Computed values

Task: estimate the HSE12 result for FeNiGe (P-62m).
Answer: net magnetic moment 0.98 μB/atom

When GdNi4In (F-43m) is measured, the saturation moment per atom is 1.15 μB (powder, 2 K, SQUID magnetometry).
Q: What does PBEsol give for GdNi₄In (F4̄3m)?
A: The net magnetic moment is 1.16 μB/atom.

Task: estimate the PBEsol result for Cr₂Pd₂AgAu₃ (Fmmm).
Answer: net magnetic moment 1.03 μB/atom

Task: estimate the LDA result for MnSiGe (Fmm2).
Answer: net magnetic moment 0.31 μB/atom

Task: estimate the HSE06 result for a MnCr₂TaO₈(010) slab (Cmmm) (slab thickness = 9.6 Å) (remark: not the ground state).
Answer: net magnetic moment 0.67 μB/atom

As measured, EuZn2Ge2 (I4/mmm) has a saturation moment per atom of 1.32 μB (powder, in a saturating field, 2 K, magnetization at 5.5 T).
Task: estimate the mBEEF result for EuZn₂Ge₂ (I4/mmm).
Answer: net magnetic moment 1.43 μB/atom

Q: What does PBEsol give for a (101)-oriented surface of FeIn₂Se₄ (iron indium selenide) (I4̄2m) (slab thickness = 10.3 Å)?
A: The net magnetic moment is 0.57 μB/atom.

Q: What does r²SCAN+rVV10 give for a MoGaO₃(010) slab (C2/c) (slab thickness = 9.1 Å) (remark: not the ground state; doubtful: the run may have ended in a false, metastable or unconverged electronic or spin state)?
A: The net magnetic moment is 0.30 μB/atom.